ordered MoOI0.5Br1.5 (space group #1); optB88-vdW (remark: doubtful); net magnetic moment μ: 0.3 Bohr magnetons per atom
YMn2In (space group #160); PBEsol (remark: doubtful); net magnetic moment μ: 0.0 Bohr magnetons per atom
Co3Si (space group #225); r2SCAN+rVV10; net magnetic moment μ: 1.0 Bohr magnetons per atom
CrNiF6 (space group #148); rMS-RPBEl; net magnetic moment μ: 0.0 Bohr magnetons per atom
PtNi2Ga (space group #123); PBEsol; net magnetic moment μ: 0.1 Bohr magnetons per atom
L12 FePt3 (space group #221), -1.5% axial strain in the [110] direction; AM05 (remark: not the ground state); net magnetic moment μ: 1.1 Bohr magnetons per atom [lab value: unstrained Fe0.25Pt0.75 (alloy, Fm-3m): saturation moment per atom 0.94 μB (4.2 K, magnetization)]
LiFeBr4 (space group I-4); PBEsol+U; net magnetic moment μ: 0.8 Bohr magnetons per atom
WV2S5Te (space group #8), with the lattice vectors of WMo2S5Te; r2SCAN+D3(BJ); net magnetic moment μ: 0.2 Bohr magnetons per atom
VS2 (space group #160), -3.6% axial strain in the [1-100] direction; SCAN+rVV10; net magnetic moment μ: 0.3 Bohr magnetons per atom
Sb2CrO2Se3 (space group #139); r2SCAN; net magnetic moment μ: 0.4 Bohr magnetons per atom
BaSrLaRuO6 (space group R3), +1.5% uniaxial strain along [11-20]; HSE06 (remark: not the ground state); net magnetic moment μ: 0.3 Bohr magnetons per atom
Fe5SiAs (space group #123), ε_biax = -3% in the (001) plane, all other strains zero; PBEsol; net magnetic moment μ: 1.2 Bohr magnetons per atom
Mn2GaGe (space group #225); LDA; net magnetic moment μ: 0.8 Bohr magnetons per atom
VW3Se7Te (space group #156); rVV10; net magnetic moment μ: 0.1 Bohr magnetons per atom
Ti4CoAg (space group #123); rMS-RPBEl; net magnetic moment μ: 0.1 Bohr magnetons per atom
Ta2Al5Co (space group #65); PBEsol (remark: not the ground state); net magnetic moment μ: 0.3 Bohr magnetons per atom
Mn2GaC MAX phase; LDA; net magnetic moment μ: 0.7 Bohr magnetons per atom
GdGeO (space group #12); PBEsol; net magnetic moment μ: 0.0 Bohr magnetons per atom
Fe3Al (space group Fm-3m), +1% biaxial strain in the (001) plane; PBEsol; net magnetic moment μ: 1.5 Bohr magnetons per atom [lab value: unstrained Fe3Al (Fm-3m): saturation moment per atom 1.3 μB]
CoPt3 (space group #221); TPSS; net magnetic moment μ: 0.7 Bohr magnetons per atom [lab value: saturation moment per atom 0.7 μB]
MnHgCl2 (space group #12); HSE06 (remark: doubtful: it relaxed to a cell whose proportions differ from the given one's by over 8%); net magnetic moment μ: 0.0 Bohr magnetons per atom
L12 FePd3 (space group #221), ε_biax = +4.5% in the (110) plane; HSE06; net magnetic moment μ: 1.1 Bohr magnetons per atom [lab value: unstrained FePd3 (Cu3Au type, Pm-3m): saturation moment per atom 1.09 μB (0 K, ordered state)]
Sc3FeRh2 (space group #123); r2SCAN; net magnetic moment μ: 0.2 Bohr magnetons per atom
D019 WCo3 (space group #194), ε_biax = -1% in the (0001) plane; PBEsol; net magnetic moment μ: 0.2 Bohr magnetons per atom